[r2SCAN+rVV10] HgMg5Se4Te2 in P3m1: average volume per atom = 28.8 Å³ per atom
[optPBE-vdW] C3HfTi2 in P-3m1: average volume per atom = 13.2 Å³ per atom
[r2SCAN-L] TiMnCoSn in F-43m, -1.5% biaxial strain in the (001) plane: average volume per atom = 13.5 Å³ per atom
[DFT (r2SCAN)] MgY2GeN4 in I-42m: average volume per atom = 15.0 Å³ per atom
[hybrid DFT (HSE06)] Mo2SiGe3 in Amm2: average volume per atom = 14.4 Å³ per atom
[vdW-DF2] Mg2PbSb4Si in I-4, +1.6% biaxial strain in the (001) plane: average volume per atom = 37.0 Å³ per atom
[MACE-MPA-0 (machine-learned potential)] AgIrTi2 in P4/mmm: average volume per atom = 15.8 Å³ per atom
[AM05] InPt2Zn in Pmm2: average volume per atom = 15.8 Å³ per atom
[hybrid DFT (HSE06)] C2TiV3 in P3m1: average volume per atom = 11.0 Å³ per atom
[PET-MAD-S 1.6 (machine-learned potential)] GeRb2Se4Zn in I-42m, -3% biaxial strain in the (100) plane: average volume per atom = 27.2 Å³ per atom
[hybrid DFT (HSE06)] Ga4O12SbSc3 in P2: average volume per atom = 12.1 Å³ per atom
[MACE-MPA-0 (machine-learned potential)] CaAs2O6 in P-31m: average volume per atom = 12.0 Å³ per atom
[DFT (r2SCAN)] δ′-NNb: average volume per atom = 10.7 Å³ per atom; vs expt.: volume 10.55 Å³/atom (diffraction)
[hybrid DFT (HSE06)] InCdBiBr2Cl4 in C2: average volume per atom = 34.4 Å³ per atom
[PET-MAD-S 1.6 (machine-learned potential)] F2HLi3 in P-3m1: average volume per atom = 8.0 Å³ per atom
[r2SCAN+rVV10] Si7Sn3 in I-4m2: average volume per atom = 23.8 Å³ per atom
[MACE-MPA-0 (machine-learned potential)] CGe4Si5 in I-4m2, at 12 GPa: average volume per atom = 17.2 Å³ per atom
[DFT (PBEsol)] CdSe2Te2Zn3 in P3m1: average volume per atom = 26.5 Å³ per atom
[rVV10] Cu2NS8Sb in C2: average volume per atom = 23.1 Å³ per atom
[PET-OMat-S (machine-learned potential)] BaSn2Te3 in C2/c: average volume per atom = 41.8 Å³ per atom
[DFT (r2SCAN)] Ge2HgNiY in I-4m2, +1.5% biaxial strain in the (001) plane: average volume per atom = 18.9 Å³ per atom
[hybrid DFT (HSE06)] PtTa in P4/nmm, -1.5% biaxial strain in the (100) plane: average volume per atom = 16.4 Å³ per atom
[MACE-MPA-0 (machine-learned potential)] GaRhSr in P4/nmm, -1.5% biaxial strain in the (001) plane: average volume per atom = 24.3 Å³ per atom
[PET-OMAD-S (machine-learned potential)] GaH6Y in R-3m, +2% biaxial strain in the (0001) plane: average volume per atom = 8.2 Å³ per atom
[HISS] Ge2SSeSnTe in Cm (remark: doubtful: it relaxed to a cell whose proportions differ from the given one's by over 8%): average volume per atom = 26.2 Å³ per atom
[DFT (r2SCAN)] AuInTe2 in P-4m2: average volume per atom = 33.3 Å³ per atom
[DFT (r2SCAN)] S4Sn3Sr in R-3m: average volume per atom = 25.6 Å³ per atom
[DFT (r2SCAN)] As3In4Sb in R3m: average volume per atom = 30.1 Å³ per atom
[SevenNet-l3i5 (machine-learned potential)] AlCoNbNi in F-43m, at 4.5 GPa: average volume per atom = 13.0 Å³ per atom
[PET-OMat-S (machine-learned potential)] AsCuNa2 in Cmcm: average volume per atom = 21.3 Å³ per atom
[hybrid DFT (HSE06)] B2S6SnTi in R-3: average volume per atom = 20.3 Å³ per atom
[SevenNet-l3i5 (machine-learned potential)] BaF5Y in P4/mmm, -2.25% biaxial strain in the (001) plane: average volume per atom = 14.4 Å³ per atom